Simulation summary

monoclinic SnSi3 (110) surface (C2/m), 11.6 Å film with H-terminated surfaces / PBE0@PBE / computed minimum direct energy gap 3.066 eV
rock-salt NaF (Fm-3m) / LDA / computed minimum direct energy gap 6.500 eV; vs lab value: band gap 11.5 eV
zinc-blende SiGe (F-43m) / HSE06@PBE / computed minimum direct energy gap 2.118 eV
B2AsSb (P3m1) / HSEsol / computed minimum direct energy gap 1.722 eV
tetragonal KAgTe (P4/nmm) / PBE+D3(BJ) / computed minimum direct energy gap 0.679 eV
monoclinic HfZrO4 (010) surface (P21/m), d_slab = 7.2 Å / HSE06@PBE / computed minimum direct energy gap 5.596 eV
trigonal GaAl2Sb3 (P3m1) / HSE06@PBE / computed minimum direct energy gap 0.964 eV
tetragonal Li2PbGeS4 (100) surface (I-42m), d_slab = 13.0 Å / HSE06@PBE / computed minimum direct energy gap 2.890 eV
monoclinic LaTaO4 (001) surface, d_slab = 7.6 Å / r²SCAN / computed minimum direct energy gap 4.588 eV
α-cristobalite SiO2 (P41212) / HSE06@PBE / computed minimum direct energy gap 7.326 eV; vs lab value: SiO2 (P42/mnm): optical gap 8.75 eV (single crystal, 290 K, optical absorption threshold)
2H-GaAs (11-20) surface, d_slab = 4.1 Å / PBE+D3(BJ) / computed minimum direct energy gap 1.809 eV; vs lab value: bulk GaAs (F-43m): band gap 1.42 eV (300 K, bulk)
monoclinic ZrSn2S6 (C2/m), two-dimensional structure, number of layers: 2 / HSE06@PBE / computed minimum direct energy gap 2.267 eV
trigonal Ga3AlAs4 (P3m1) / HSE06+D3(BJ) / computed minimum direct energy gap 1.461 eV; vs lab value: Ga0.75Al0.25As (alloy, F-43m): band gap 1.81 eV (film, 300 K, direct, reflectivity)
wurtzite ZnS (P63mc) / HSE / computed minimum direct energy gap 3.744 eV; vs lab value: band gap 3.91 eV (2H, 2 K, gap at Gamma)
wurtzite InAs (10-10) surface (P63mc), d_slab = 7.5 Å / LDA / computed minimum direct energy gap 0.712 eV; vs lab value: InAs (wurtzite, P63mc): band gap 0.44 eV (nanostructure, 300 K, polarized photocurrent spectroscopy)
InTaO4, (001)-oriented film, roughly 8 angstroms thick / HSE06@PBE / computed minimum direct energy gap 4.313 eV
diamond cubic Si (Fd-3m) / HSEsol / computed minimum direct energy gap 3.307 eV; vs lab value: smallest direct gap 3.4 eV (diamond, approximate)
trigonal CdZnSe2 (P3m1) / HSE06@PBE / computed minimum direct energy gap 1.640 eV; vs lab value: CdZnSe2 (alloy, F-43m): band gap 2.1 eV (experimental value quoted from Adachi's 2009 compilation)
rhombohedral Sb2Se3, two-dimensional structure, number of layers: 2 / HSE06+D3(BJ) (remark: doubtful: the step to a band edge, which was taken from another method's bands, may not hold here) / computed minimum direct energy gap 0.577 eV; vs lab value: bulk Sb2Se3 (Pnma): smallest direct gap 1.22 eV
rhombohedral GaAl3O6 (11-20) surface (R-3), d_slab = 4.8 Å / PBE0@PBE / computed minimum direct energy gap 5.509 eV; vs lab value: GaAl3O6 (alloy, R-3c): band gap 7.88 eV (film, XPS energy-loss onset)
ZnTiAs2S8 (C2) / rev-vdW-DF2 / computed minimum direct energy gap 0.303 eV
cubic Na2S (110) surface (Fm-3m), d_slab = 20.3 Å / HSE06@PBE / computed minimum direct energy gap 3.460 eV
orthorhombic CdCl2 (001) surface (Pnnm), d_slab = 7.8 Å / HSE / computed minimum direct energy gap 4.113 eV; vs lab value: bulk CdCl2 (R-3m): band gap 6.4 eV (single crystal, near-normal-incidence reflectance)
monoclinic InGaAl2Sb4 (010) surface (Cm), d_slab = 11.0 Å / GGA-PBEsol / computed minimum direct energy gap 0.683 eV